Calculated properties

At the PBE+U level, chromite (FeCr<sub>2</sub>O<sub>4</sub>) shows a B<sub>0</sub> of 171 GPa. As measured, it has a bulk modulus of 203.3 GPa (chromite, spinel, single crystal, 298 K, adiabatic).
At the vdW-DF-cx, Reuss's bound, as under hydrostatic pressure level, hexagonal close-packed Zn shows a B<sub>0</sub> of 67 GPa. Experimentally, it has a bulk modulus of 59.8 GPa (300 K).
At the r2SCANh level, cubic B6 Ba1 (Pm-3m, no. 221) shows a B<sub>0</sub> of 151 GPa.
According to r2SCAN0, zinc-blende ZnTe has a B<sub>0</sub> of 52 GPa. When it is measured, the bulk modulus is 50.9 GPa.
At the revTPSS level, fcc Sr shows a B<sub>0</sub> of 11 GPa. In experiments on it, the bulk modulus is 12.08 GPa (298 K, isothermal).
At the r2SCAN0 level, cubic BAs (F-43m) shows a B<sub>0</sub> of 151 GPa. Experimentally, BAs (F-43m) has a bulk modulus of 142 GPa (cubic, single crystal).
According to hybrid DFT (HSE06), orthorhombic Co1 P1 (Pnma, no. 62) has a B<sub>0</sub> of 203 GPa.
According to LAK, monoclinic ZrO2 (P21/c) has a B<sub>0</sub> of 200 GPa. When it is measured, the bulk modulus is 159 GPa (powder, 298 K, synchrotron X-ray diffraction under hydrostatic pressure).